K2PtBr4 in P4/mmm, Se substituting for Br, 1 in 16 | PBEsol (remark: doubtful: the result may have an error that comes from the set-up or the analysis) | largest local magnetic moment (spin contribution) 0.337 μ_B
SrNi$_{2}$As$_{2}$O$_{8}$ in #148 | GAM | largest local magnetic moment (spin contribution) 1.548 μ_B
(100) FeF$_{2}$ surface in #12, 7.7 Å film | HSE03 (remark: not the ground state) | largest local magnetic moment (spin contribution) 3.627 μ_B
LiTl$_{2}$TiCl$_{6}$, slab cut parallel to the (10$\bar{1}$0) plane, about 12 Å thick (on the ordered crystal's own axes), with F for the outermost Cl | HSE06 (remark: doubtful: the result may have an error that comes from the set-up or the analysis) | largest local magnetic moment (spin contribution) 0.712 μ_B
Na2PbMnBr6 in R3 | TASK | largest local magnetic moment (spin contribution) 4.636 μ_B
Li2NiO2 in P-3m1, (0001) surface, 4.9 Å film | r2SCAN | largest local magnetic moment (spin contribution) 1.616 μ_B
Rb$_{2}$FeI$_{4}$ in #4 | r2SCAN | largest local magnetic moment (spin contribution) 3.512 μ_B
(001) HfVO$_{4}$ surface in #14, 4.9 Å film | HSE06 | largest local magnetic moment (spin contribution) 0.760 μ_B
UGeO$_{4}$ in #88 | r2SCAN | largest local magnetic moment (spin contribution) 1.983 μ_B
(100) Ba$_{2}$Fe$_{2}$OSe$_{2}$F$_{2}$ surface in #139, 8.2 Å film | HISS | largest local magnetic moment (spin contribution) 3.486 μ_B
KFeMo$_{2}$O$_{8}$ in #164 | HSE06 | largest local magnetic moment (spin contribution) 4.218 μ_B
VP$_{2}$S$_{6}$ in #146 | r²SCAN+D3(BJ) | largest local magnetic moment (spin contribution) 1.358 μ_B
(110) CsVS$_{3}$ surface in #2, 9.9 Å film | PBEsol | largest local magnetic moment (spin contribution) 0.529 μ_B
CsNiC$_{2}$N$_{2}$Br in #139 | BEEF-vdW | largest local magnetic moment (spin contribution) 1.499 μ_B
EuFCl in P4/nmm, (100) surface, 4.0 Å film | HSE06 | largest local magnetic moment (spin contribution) 6.728 μ_B
MoInO4 in Cmmm, (010) surface, 10.2 Å film | r²SCAN+rVV10 | largest local magnetic moment (spin contribution) 0.674 μ_B
(11$\bar{2}$0) KMnVF$_{6}$ surface in #149, 8.2 Å film | HISS | largest local magnetic moment (spin contribution) 4.464 μ_B
inverse trirutile WV$_{2}$O$_{6}$ | LDA+U | largest local magnetic moment (spin contribution) 1.750 μ_B; vs measured: ordered moment 0.9 μB (for V, neutron powder diffraction)
Rb2ReI6 in Fm-3m, (111) surface, 19.4 Å film | PBEsol (remark: not the ground state) | largest local magnetic moment (spin contribution) 2.117 μ_B
(11$\bar{2}$0) IrCo$_{3}$Ni$_{2}$ surface in #156, 6.4 Å film | HISS (remark: doubtful: the run may have ended in a false, metastable or unconverged electronic or spin state) | largest local magnetic moment (spin contribution) 2.333 μ_B
MnCoTe2 in P-4m2, sheet, 1 layer | LDA (remark: doubtful: the cells may be in different spin or electronic states, so their differences needn't come from the stated change) | largest local magnetic moment (spin contribution) 2.570 μ_B
MnGeTe$_{3}$ in #148 | HSE12 | largest local magnetic moment (spin contribution) 4.499 μ_B
(11$\bar{2}$0) PtNiF$_{2}$ surface in #166, 4.2 Å film | HSE12 | largest local magnetic moment (spin contribution) 1.799 μ_B
NaTl2CrCl6 in P-3m1 | r²SCAN+rVV10 | largest local magnetic moment (spin contribution) 2.814 μ_B
NaMnBi in #129 | mBEEF | largest local magnetic moment (spin contribution) 4.109 μ_B; vs measured: ordered moment 4.5 μB (powder, for Mn, 16 K, neutron diffraction)
(100) Mg$_{3}$MnO$_{4}$ surface in #139, 8.5 Å film | HSE06 (remark: not the ground state) | largest local magnetic moment (spin contribution) 4.373 μ_B
(110) V$_{5}$MnFe$_{4}$ surface in #123, 4.0 Å film | PBEsol (remark: doubtful) | largest local magnetic moment (spin contribution) 0.161 μ_B
SrLa2RuO6 in R-3 | r2SCAN | largest local magnetic moment (spin contribution) 1.348 μ_B
CuGeO$_{3}$ in #14 | HISS | largest local magnetic moment (spin contribution) 0.795 μ_B
Sc$_{2}$TiVO$_{6}$ in #146 | SCAN (remark: not the ground state) | largest local magnetic moment (spin contribution) 2.370 μ_B
Y$_{2}$MnSe$_{4}$ in #227 | PBEsol | largest local magnetic moment (spin contribution) 4.262 μ_B
CuTa$_{2}$O$_{6}$ in #71, silver atom occupying a copper lattice site (site 2 of 2), 1 in 4 | r2SCAN | largest local magnetic moment (spin contribution) 0.675 μ_B